{"compound": "LaBiScAlO6", "space_group": "R3", "method": "r²SCAN", "lowest zone-centre optic mode frequency (negative when imaginary) [cm^-1]": 88.91}
{"compound": "CsNa2YCl6", "space_group": "R3", "method": "GGA-PBEsol", "bulk modulus B [GPa]": 15}
{"compound": "La2AgCuSi2", "space_group": "P-6m2", "method": "HSEsol+SOC", "computed electronic band gap [eV]": 0.00}
{"compound": "NbSn3S8", "space_group": "P-3m1", "system": "under an applied pressure of 0.5 GPa", "method": "LDA", "mean atomic volume [Å³ per atom]": 21.0}
{"compound": "V3GaO8", "space_group": "Cm", "system": "uniaxially strained by -2.4% along [010]", "method": "LDA", "largest on-site spin moment [μ_B]": 0.965}
{"compound": "AlB2N3", "space_group": "Imm2", "system": "uniaxially strained by -0.5% along [010]", "method": "GGA-PBEsol", "lowest zone-centre optic mode frequency (negative when imaginary) [cm^-1]": 348.9, "mean phonon thermal conductivity κ_ph at a temperature of 300 K [W/mK]": 153.9, "directionally averaged lattice thermal conductivity at 300 K without isotope scattering [W/mK]": 163.2}
{"compound": "V3Cr2W7", "space_group": "Immm", "system": "+2.4% biaxial strain in the (100) plane", "method": "PET-OMAD-S (machine-learned potential)", "remark": "without LO-TO splitting", "highest Γ-point phonon frequency [cm^-1]": 287}
{"compound": "wurtzite silicon carbide", "system": "uniaxially strained by -0.5% along [11-20]", "method": "r²SCAN", "remark": "without LO-TO splitting", "highest Γ-point phonon frequency [cm^-1]": 850, "measured": "unstrained SiC (3C (zinc blende), F-43m): highest zone-centre phonon = 797.5 cm⁻¹ (292 K, FTIR reflectance)"}
{"compound": "SnGeSb2Se5", "space_group": "R3m", "method": "r2SCAN+rVV10", "density of electronic states g(E) within roughly 0.2 eV on either side of the Fermi level [states/eV per atom]": 0.086, "Hill shear modulus [GPa]": 15.44, "Hill Young's modulus E_H [GPa]": 40.22, "c11 [GPa]": 73.05, "c12 [GPa]": 32.40, "c13 [GPa]": 22.60}
{"compound": "MgZn4S2Se3", "space_group": "R3m", "method": "MACE-MPA-0 (machine-learned potential)", "lowest zone-centre optic mode frequency (negative when imaginary) [cm^-1]": 36.16}
{"compound": "trichromium silicide", "space_group": "Fm-3m", "method": "PBEsol+SOC", "remark": "doubtful", "computed electronic band gap [eV]": 0.00, "measured": "Cr3Si (A15, Pm-3n): band gap = 0 eV (metallic, no gap)"}
{"compound": "VMn2Si", "space_group": "Fm-3m", "system": "under an applied pressure of 7.5 GPa", "method": "PET-OMat-S (machine-learned potential)", "remark": "without LO-TO splitting", "highest Γ-point phonon frequency [cm^-1]": 375}
{"compound": "Pb3SnS4", "space_group": "R-3m", "system": "biaxially strained by -1.2% in the (0001) plane", "method": "SevenNet-0 (machine-learned potential)", "mean atomic volume [Å³ per atom]": 26.3}
{"compound": "TaW4", "space_group": "R-3m", "system": "+2% biaxial strain in the (11-20) plane, other dimensions held", "method": "r²SCAN", "density of electronic states g(E) within roughly 0.2 eV on either side of the Fermi level [states/eV per atom]": 0.369, "strain energy [meV atom⁻¹]": 25.72, "direction-averaged in-plane stress σ_ip (positive for tension) [GPa]": 12.28}
{"compound": "InGaSe2", "space_group": "P3m1", "system": "under an applied pressure of 1.5 GPa", "method": "PET-MAD-S 1.6+D3(BJ) (machine-learned potential)", "lowest zone-centre optic mode frequency (negative when imaginary) [cm^-1]": 23.93}
{"compound": "triiron aluminide", "space_group": "Fm-3m", "system": "biaxially strained by -1% in the (001) plane", "method": "GGA-PBEsol", "net magnetic moment μ [μB/atom]": 1.43, "measured": "unstrained Fe3Al (Fm-3m): saturation moment per atom = 1.3 μB"}